First-principles data

half-Heusler TiPtGe (space group F-43m) (at 12 GPa) was studied in r²SCAN-L, where its volume per atom equals 16.6 Å³ per atom.
Within r2SCAN, tetragonal AlMo7 (space group P4/mmm) is found to have a volume per atom of 15.5 Å³ per atom.
Within vdW-DF3-opt1, tetragonal Sc4Nb4Sn3Ge (space group I4mm) is found to have a volume per atom of 20.4 Å³ per atom.
Within AM05, cubic Zr3TiO8 (space group P-43m) (+0.8% biaxial strain in the (001) plane) is found to have a volume per atom of 10.9 Å³ per atom.
orthorhombic Al2PSb (space group Pmc21) was studied in PBEsol, where its volume per atom equals 24.5 Å³ per atom.
orthorhombic Hf3GeO8 (space group Immm) was studied in TM, where its volume per atom equals 11.7 Å³ per atom.
Within HSE06, monoclinic InAlGa2O6 (space group Cm) is found to have a volume per atom of 11.0 Å³ per atom.
Experiment gives unstrained Au3In (Pmmn) a volume of 17.98 Å³/atom (diffraction). Au3In (space group Pmmn) (-1% uniaxial strain along [001]) was studied in r2SCAN, where its volume per atom equals 18.4 Å³ per atom.
Within PBEsol, cubic RuNiAg2 (space group Fm-3m) is found to have a volume per atom of 14.6 Å³ per atom.
zinc-blende SnGe was studied in r2SCAN, where its volume per atom equals 28.8 Å³ per atom.
Within r²SCAN+SOC, RaBaSe2 (space group R-3m) is found to have a volume per atom of 38.3 Å³ per atom.
monoclinic SnGe3C2 (space group Cm) (at 4 GPa) was studied in HSE06, where its volume per atom equals 15.7 Å³ per atom.
monoclinic Cu2CdIn2Se5 (space group Cm) was studied in PBEsol, where its volume per atom equals 24.9 Å³ per atom.
rhombohedral CsLaS2 (space group R3m) was studied in PBEsol, where its volume per atom equals 31.6 Å³ per atom.
orthorhombic Mg4ZnO5 (space group Immm) (at 6 GPa) was studied in r2SCAN, where its volume per atom equals 9.0 Å³ per atom.
Within r2SCAN, tetragonal Rh2ZnGe (space group P4/mmm) is found to have a volume per atom of 13.6 Å³ per atom.
Measurements on NbSe2 (R3m) find a volume of 21.62 Å³/atom (diffraction). Within LDA, 3R-NbSe2 is found to have a volume per atom of 20.4 Å³ per atom.
monoclinic BiSbTe5 (space group Cm) was studied in r²SCAN+D3(BJ), where its volume per atom equals 37.7 Å³ per atom.
Within r²SCAN+SOC, KTaAs2 (space group I-42d) (+1.6% biaxial strain in the (001) plane) is found to have a volume per atom of 33.8 Å³ per atom.
rhombohedral GeAs2Te4 (space group R-3m) (-1.2% biaxial strain in the (0001) plane) was studied in r²SCAN+rVV10, where its volume per atom equals 27.4 Å³ per atom.
tetragonal Sr2GeO4 (space group I4/mmm) was studied in PET-MAD-S 1.6 (machine-learned potential), where its volume per atom equals 13.0 Å³ per atom.
cubic TiIr7 (space group Fm-3m) (-2% biaxial strain in the (001) plane) was studied in HSE06, where its volume per atom equals 13.7 Å³ per atom.
orthorhombic Pt5Ag3 (space group Cmmm) was studied in PET-OMat-S (machine-learned potential), where its volume per atom equals 16.2 Å³ per atom.
Zr2VMo3N6 (space group P312) was studied in r2SCAN, where its volume per atom equals 10.5 Å³ per atom.